DFT results

GGA-PBEsol gives BaGe₃O₉Sn in #188 (pressure: 16 GPa) a lattice parameter a of 6.601 angstrom, a lattice parameter c of 10.05 angstrom, a D_calc of 5.410 g cm⁻³, an average nearest-neighbor distance of 1.795 angstrom, a smallest first-neighbour distance of barium of 2.596 angstrom and a largest Ba–ligand distance in the first coordination shell of 2.596 angstrom. As measured, BaGe3O9Sn (P-6c2) at ambient pressure has a = 6.894, c = 10.233 Å (diffraction).